First-principles data

compound; symmetry; case; functional; average volume per atom [Å3/atom]; experimental value
rock salt ScN; Fm-3m, cubic; -; DFT-PBEsol; 11; volume = 10.94 Å³/atom (diffraction)
La2Lu2N3F3; Pm, monoclinic; +1% isotropic strain within the (001) plane; DFT-PBEsol; 16; -
palladium platinum cobalt oxide PdPtCo2O4; P2/m, monoclinic; +0.75% isotropic strain within the (010) plane; DFT-PBE; 11; -
Ge5Si; Imm2; -; RPBE; 24; -
wurtzite GaN; P63mc, hexagonal; -; DFT-PBE; 12; volume = 11.52 Å³/atom (diffraction)
In2PAs; Cm, monoclinic; -; PET-OMat-S (machine-learned potential); 28; -
intermetallic Fe5Pt3Ni2; P4/mmm, tetragonal; 5 GPa; MACE-MPA-0 (machine-learned potential); 13; -
Ge2Ga2Se5; P-3m1, trigonal; -; DFT (LDA); 21; -
Sr2BiNbTe6; P-3m1; -; MACE-MPA-0 (machine-learned potential); 37; -
4H-ZnS; P63mc, hexagonal; -0.8% isotropic strain within the (0001) plane; Stillinger-Weber (force field); 20; unstrained ZnS (4-layer polytype, P63mc): volume = 19.81 Å³/atom (diffraction)
4H-SiC; -; -0.8% isotropic strain within the (0001) plane; GFN1-xTB (tight binding); 11; unstrained SiC (24-layer polytype, R3m): volume = 10.37 Å³/atom (diffraction)
tungsten sulfide WS3; Pm-3m, cubic; -; DFT-PBEsol; 25; -
lanthanum gallium aluminum oxide LaGaAl2O6; R3, rhombohedral; -; DFT-PBE; 11; -
intermetallic Mg2CeCu9; P63/mmc, hexagonal; -2% isotropic strain within the (11-20) plane; DFT (LDA); 13; -
SnGeSi; Pmm2, orthorhombic; ε_[001] = +0.75%, uniaxial; DFT-r2SCAN; 26; -
In2AlAsSb2; I-4m2, tetragonal; -; DFT-PBEsol; 31; -